DFT results

Experimentally, CuI (F-43m) has a volume of 27.74 Å³/atom (diffraction). When CuI (Fm-3m) is calculated with r2SCAN+D3(BJ), the volume is 22.7 Å³ per atom.